Computed values

When PdICl (P21/c, monoclinic) is calculated with DFT-HSE06, the calculated direct band gap is 1.95 eV.

When Cs4TeO5 (I4, tetragonal) is calculated with DFT-HSE06, the calculated direct band gap is 3.41 eV, the crystallographic density Dx is 5.01 g/cm^3 and the signed distance to the hull of all other phases (positive above) is -63 meV/atom.

We ran DFT-HSE06 on LiAgTe (lithium silver telluride) (P4/nmm, tetragonal) and found that its calculated direct band gap is 1.42 eV.

When KNa2Sb (potassium sodium antimonide) (Fm-3m, cubic) is calculated with DFT-HSE06, the calculated direct band gap is 1.50 eV. Experimentally, it has a band gap of 1.0 eV.

We ran DFT-HSE06 on NaAuS (sodium gold sulfide) (Cmcm, orthorhombic) and found that its calculated direct band gap is 3.22 eV and its calculated fundamental gap including spin–orbit effects is 2.85 eV.

When γ′-gallium(II) selenide is calculated with DFT-HSE06, the calculated direct band gap is 1.71 eV. As measured, GaSe (2H epsilon layered hexagonal, P-6m2) has a smallest direct gap of 2.02 eV (300 K, optical absorption).

We ran DFT-r2SCAN on zirconium oxide (ZrO2) (Pbcn, orthorhombic) and found that its calculated direct band gap is 4.85 eV. As measured, ZrO2 (monoclinic, P21/c) has a smallest direct gap of 5.3 eV (electron energy loss spectroscopy).

We ran DFT-HSE06 on PbBrF (P4/nmm) and found that its calculated direct band gap is 3.59 eV, its crystallographic density Dx is 7.32 g/cm^3 and its signed distance to the hull of all other phases (positive above) is -18 meV/atom.

When LiSnN3H6 (P21/c, monoclinic) is calculated with DFT-HSE06, the calculated direct band gap is 3.78 eV.

When LaSiP3 (P21/c) is calculated with DFT-HSE06, the calculated direct band gap is 1.58 eV.

We ran DFT-HSE06 on chalcopyrite magnesium silicon diphosphide (I-42d, tetragonal) and found that its calculated direct band gap is 2.00 eV. As measured, it has a band gap of 2.2 eV.

When B2C2O7 (R32) is calculated with DFT-HSE06, the calculated direct band gap is 6.71 eV.

We ran DFT-r2SCAN on dirubidium tungstate (Rb2WO4) (C2/m, monoclinic) and found that its calculated direct band gap is 5.35 eV.

When NaAgMgTe2 (sodium silver magnesium telluride) (Pmc21, orthorhombic) is calculated with DFT-HSE06, the calculated direct band gap is 1.95 eV.

We ran HSE06+D3 on RbMg2InCl6 (P63/mmc) and found that its calculated direct band gap is 5.00 eV, its crystallographic density Dx is 3.08 g/cm^3 and its signed distance to the hull of all other phases (positive above) is 6 meV/atom.

We ran DFT-PBE on CuAu2TaSe4 (copper gold tantalum selenide) (P-42m, tetragonal) and found that its calculated direct band gap is 1.06 eV.

When SrSbIF5 (P21/c, monoclinic) is calculated with r2SCAN+rVV10, the calculated direct band gap is 2.12 eV.

We ran r2SCAN+rVV10 on CdSnGeS4 (I-4) and found that its calculated direct band gap is 2.06 eV.

We ran DFT-HSE06 on CuFeS2 (I-42d) and found that its calculated direct band gap is 1.74 eV and its crystallographic density Dx is 4.08 g/cm^3. When it is measured, the density is 4.2 g/cm³. When CuFeS2 (I-42d) is measured, the smallest direct gap is 0.76 eV (film, spectroscopic ellipsometry).

When Ga3AlSb4 (gallium aluminum antimonide) (I-42m, tetragonal) is calculated with DFT-HSE06, the calculated direct band gap is 1.15 eV.

When hexagonal La2O2S (P-3m1) is calculated with DFT-HSE06, the calculated direct band gap is 4.45 eV.

When BaHgO2 (P21212) is calculated with r2SCAN+rVV10, the calculated direct band gap is 3.19 eV.

When In4SnSe4 (indium tin selenide) (Pa-3, cubic) is calculated with DFT-HSE06, the calculated direct band gap is 1.72 eV. As measured, it has a band gap of 1.6 eV (powder, diffuse reflectance UV-visible spectroscopy).

We ran DFT-HSE06 on KVBr6 (potassium vanadium bromide) (I-4, tetragonal) and found that its calculated direct band gap is 1.23 eV.

When CdCuAsSe4 (I-4, tetragonal) is calculated with DFT-HSE06, the calculated direct band gap is 1.16 eV.

When CsKTe3 (Imm2) is calculated with DFT-HSE06, the calculated direct band gap is 1.33 eV.

We ran DFT-HSE06 on layered perovskite MgK2F4 and found that its calculated direct band gap is 9.11 eV.

When Tl4HgI2Cl4 (P4/mnc) is calculated with r2SCAN+rVV10, the calculated direct band gap is 1.98 eV.

When TlRb2SbBr6 (Fm-3m, cubic) is calculated with DFT-HSE06, the calculated direct band gap is 1.67 eV, the crystallographic density Dx is 3.87 g/cm^3 and the signed distance to the hull of all other phases (positive above) is 37 meV/atom.

When Cs2AuCdSb (cesium gold cadmium antimonide) (P63/mmc, hexagonal) is calculated with DFT-HSE06, the calculated direct band gap is 0.70 eV.

When tetragonal bismuthyl bromide (P4/nmm, tetragonal) is calculated with DFT-r2SCAN, the calculated direct band gap is 2.88 eV. Measurements on it find a smallest direct gap of 3.0 eV (293 K, optical absorption).

When Ba5Nb4O15 (P-3m1) is calculated with DFT-HSE06, the calculated direct band gap is 4.18 eV. Measurements on it find a smallest direct gap of 3.9 eV (powder, diffuse reflectance).